DFT results

Compound	Symmetry	System	Functional	Remark	Computed Eg [eV]	measured
monoclinic Fe₃Te₃O₉(TeO₃)	P2₁/c	-	r²SCAN+U	-	1.5	-
triclinic Cd₇Zn₈SnSe₈S₈	P1	-	an optimally tuned hybrid with spin-orbit coupling	-	1.6	-
orthorhombic PrO(NO₃)	Aem2	-	HSE06 hybrid DFT	4f levels left out	4.7	-
HgGa2S2	R-3m	-	HSE06 hybrid DFT	-	1.6	-
rhombohedral boron monoselenide	R3̄m	start: r²SCAN	GW (G₀W₀@r²SCAN)	-	3.1	-
rhombohedral ordered LiBr₀.₂Cl₀.₈	R3̄m	-	HSE06 hybrid DFT	-	6.4	-
monoclinic ordered Sb₂Se₁.₅S₁.₅	P2₁/m	-	DD-r²SCANH with spin-orbit coupling	-	1.5	Sb2Se1.5S1.5 (alloy, Pnma): band gap 1.33 eV (nanostructure, optical absorption)
monoclinic LaGaSe₂	P2₁/m	-	HSE06 hybrid DFT	-	0.4	-
triclinic MgZn₇Ti₈N₁₆	P1	-	r²SCANh	-	3.4	-
monoclinic Hg₂Cd₂ZnTe₅	C2	-	G0W0 with spin-orbit coupling	-	0.8	-
orthorhombic Tl₃SbO₇	Cmcm	-	HSE06 hybrid DFT	-	0.3	-
orthorhombic strontium uranate	-	-	r2SCAN meta-GGA	-	2.3	-
ScGa(BO3)2	R-3	-	TASK	-	5.7	-
rhombohedral CaSnF₆	R3̄	-	r2SCAN meta-GGA	-	6.7	-
rhombohedral Rb₄BaI₆	R3̄c	-	HSE06 hybrid DFT	-	4.7	-
columbite-type calcium metaniobate	-	-	HSE06 hybrid DFT	-	5.3	-